K2PBr5 (space group I4mm) / SevenNet-l3i5 (machine-learned potential) / B_0: 9 GPa
CdZn3Se2Te2 (space group Pm), -3.6% biaxial strain in the (010) plane, other dimensions held / Stillinger-Weber (force field) / strain-induced change in total energy: 35.52 meV/atom / average in-plane normal stress (+ tensile, − compressive): -6.468 GPa
Cd3Hg3S2Se4 (space group P1) / r²SCAN / mean Hg–neighbor distance (4 nearest neighbors): 2.647 Å
zirconium germanate (space group I41/a) / DFT-LDA / theoretical smallest direct gap: 4.052 eV
CdZn2S2Se (space group Cmc21) / Stillinger-Weber (force field) / mean atomic volume: 22.5 Å^3/atom
InSn (space group Pm-3m) / GGA-PBEsol / ΔH_f: 0.02 eV/atom
LaZnGe (space group P6/mmm) / MACE-MPA-0 (machine-learned potential) / isotropic shear modulus μ (Hill approximation): 21.04 GPa / polycrystalline Young's modulus (Hill): 56.52 GPa / elastic modulus C11: 92.20 GPa / elastic modulus C12: 60.06 GPa / elastic modulus C13: 45.41 GPa / elastic modulus C33: 68.78 GPa
BaCaCdP2 (space group Cmc21) / HSE / theoretical smallest direct gap: 1.758 eV
ordered AuGaTe1.5Se0.5 (space group C2), -2.4% biaxial strain in the (001) plane / r²SCAN / mean atomic volume: 28.0 Å^3/atom
CaMnF6 (space group R-3), -4.5% uniaxial strain along [0001], other dimensions held / SevenNet-l3i5 (machine-learned potential) / strain-induced change in total energy: 2.766 meV/atom / axial stress under uniaxial loading (tensile positive): -1.179 GPa
NiB (space group Pnma) / r²SCAN / density: 7.285 g/cm³ / ⟨d_NN⟩: 1.947 Å / unit-cell edge length a: 5.455 Å / b-axis lattice constant: 2.956 Å / lattice parameter c: 3.930 Å / average Ni-site bond length (7 nearest neighbors): 2.141 Å; vs experiment: NiB (CrB type, Cmcm): density 7.13 g/cm³
magnesium telluride (space group R3m), -1% biaxial strain in the (0001) plane / GGA-PBEsol / mean atomic volume: 33.0 Å^3/atom; vs experiment: unstrained MgTe (P63mc): volume 32.42 Å³/atom (diffraction)